Ba$_7$Sr$_8$YO$_2$(O$_2$)$_{15}$ (space group P1, no. 1) by DFT (r2SCAN) → ΔH$_f$ -2.1 eV per atom
LaFeTeO6 (space group P-31c), (10-12) surface by DFT (r2SCAN) → surface energy 1.0 J/m2
ReSbO$_6$ (space group R$\bar{3}$, no. 148) by DFT (r2SCAN) → rigidity modulus 93 GPa, modulus of elasticity in tension 194 GPa
(0 1 0)-oriented CuAlTeSe surface (space group Cc, no. 9) by DFT (r2SCAN) → surface energy 0.4 J/m2
Tl$_2$GeS$_3$ (space group P$\bar{1}$, no. 2) by DFT (r2SCAN) → bulk modulus K 17 GPa
V$_2$Si (space group Pnma, no. 62), without spin polarization by DFT (r2SCAN) → rigidity modulus 116 GPa, modulus of elasticity in tension 292 GPa
hexagonal WSi2 (space group P6222) by hybrid DFT (HSE06) → theoretical lowest direct bandgap 1.15 eV, theoretical energy gap including spin-orbit interaction 0.40 eV [expt.: WSi2 (hexagonal, P6222): band gap 0.4 eV (film, resistivity vs temperature)]
Ta$_2$NbIr (space group Fm$\bar{3}$m, no. 225) by DFT (r2SCAN) → volume per atom 17 Å3/atom
(0001)-oriented PtAgBi$_2$ surface (space group P$\bar{3}$m1, no. 164) by r2SCAN+rVV10 → E$_{vac}$ − E$_F$ 4.0 eV
cobalt triphosphide (space group Im$\bar{3}$, no. 204), copper at an interstitial site (Cu$_\text{i}$) by DFT (r2SCAN) → binding energy E$_b$ of one inserted Cu atom -2.06 eV, excess volume of the cell with one added Cu atom over the pristine cell 4.0 Å³, M$_{tot}$(host cell + one Cu atom) − M$_{tot}$(host cell) 0.80 μ_B
(1 1 0)-oriented AcZn surface (space group Pm$\bar{3}$m, no. 221) by RPBE → adsorption energy of intact N$_2$ (RPBE) -0.63 eV
Ta3Ni4 (space group I4/mmm) by DFT (r2SCAN) → bulk modulus K 231 GPa
Fe$_3$Ir$_2$ (space group I4/mmm, no. 139) by DFT (r2SCAN) → ΔH$_f$ -0.2 eV per atom
spinel manganese thiochromite by DFT (r2SCAN) → magnetization M 0.9 μB per atom [expt.: net moment 0.176 μB/atom (roughly, in a non-collinear structure of the Yafet–Kittel type, at 1.8 K, by SQUID magnetometry, on a single crystal)]
(1 1 2)-oriented V$_3$Mn$_4$Al surface (space group Pmmm, no. 47) by DFT (r2SCAN) → surface energy 2.1 J/m2
(1 1 1)-oriented Ta$_3$Zn$_3$C surface (space group Fd$\bar{3}$m, no. 227) by PET-MAD → non-dissociative H$_2$O adsorption energy for structures optimised and evaluated with a machine-learning interatomic potential -1.11 eV
Zr4N (space group Cmce) by DFT (r2SCAN) → density ρ 6.44 g/cm^3, formation energy ΔE$_{cp}$ relative to the most competing phases -2 meV/atom, cohesive energy of the solid 6.33 eV per atom, density of states at the Fermi energy 0.56 per eV per atom
Sr$_3$Nb$_2$O$_7$ (space group I4/mmm, no. 139) by DFT (r2SCAN) → ΔH$_f$ -3.1 eV per atom
HgGaSbTe (space group Pmm2) by hybrid DFT (HSE06) → theoretical band gap 0.0 eV
(1 2 0)-oriented YOsB$_4$ surface (space group Pbam, no. 55) by r2SCAN+rVV10 → surface energy 3.0 J/m2
(3 1 1)-oriented Cs$_4$Au surface (space group Cmmm, no. 65) by r2SCAN+rVV10 → surface energy 0.1 J/m2
Ga2GeTe2 (space group P3m1) by r2SCAN+D4 → theoretical band gap 0.6 eV
TiIrO$_4$ (space group Cmmm, no. 65), carbon at an interstitial site (C$_\text{i}$) by DFT (r2SCAN) → binding energy E$_b$ of one inserted C atom -2.15 eV, excess volume of the cell with one added C atom over the pristine cell 11.4 Å³, M$_{tot}$(host cell + one C atom) − M$_{tot}$(host cell) 2.75 μ_B
argentic oxide (space group P4$_2$/mmc, no. 131) by DFT (r2SCAN) → volume per atom 15 Å3/atom [expt.: AgO (C2/c): volume 13.31 Å³/atom (diffraction)]
NiTa2O6 (space group P42/mnm), species: O2 by DFT (r2SCAN) → O$_2$ release energy 5.24 eV per molecule, mass of O$_2$ liberated in step 1 per unit mass of starting material 3.1 %
CaTi$_4$N$_6$ (space group C2/m, no. 12) by DFT (r2SCAN) → density ρ 4.33 g/cm^3, formation energy ΔE$_{cp}$ relative to the most competing phases 159 meV/atom, cohesive energy of the solid 6.03 eV per atom
ordered Ga$_{0.75}$Al$_{0.25}$P (space group I$\bar{4}$2m, no. 121), face: (1 0 2) by a search for surface states (r2SCAN) → theoretical total extent of surface states into the band gap 0.50 eV, theoretical extent of occupied surface states into the band gap 0.00 eV, theoretical energy depth to which empty surface states extend into the bandgap 0.50 eV
MnAl$_7$Ru$_8$O$_{32}$ (space group P$\bar{1}$, no. 2) by DFT (r2SCAN) (remark: the magnetic order is undecided) → magnetization M 0.0 μB per atom
(21$\bar{3}$0)-oriented BaAl$_5$ surface (space group P6/mmm, no. 191) by DFT-PBEsol → E$_{vac}$ − E$_F$ 3.5 eV
La2O2Te (space group I4/mmm) by DD-r2SCANH with spin-orbit coupling → DD-r²SCANH E$_g$(min. direct) − E$_g$(fundamental) 0.16 eV
yttrium oxyorthogermanate (space group C2/c, no. 15) by hybrid DFT (HSE06) → theoretical lowest direct bandgap 5.87 eV
GdAu2 (space group I4/mmm) by DFT (r2SCAN) → mean E$_{vac}$ for a set of vacancies 1.22 eV